compound, symmetry, theory, cell volume per atom [A^3/atom], lab value
Al3BP3As, "Pmm2, orthorhombic", PET-OMat-S (machine-learned potential), 19.0, -
Nb-Rh compound NbRh3, "Pm-3m, cubic", DFT-LDA, 14.0, volume 14.34 Å³/atom (diffraction)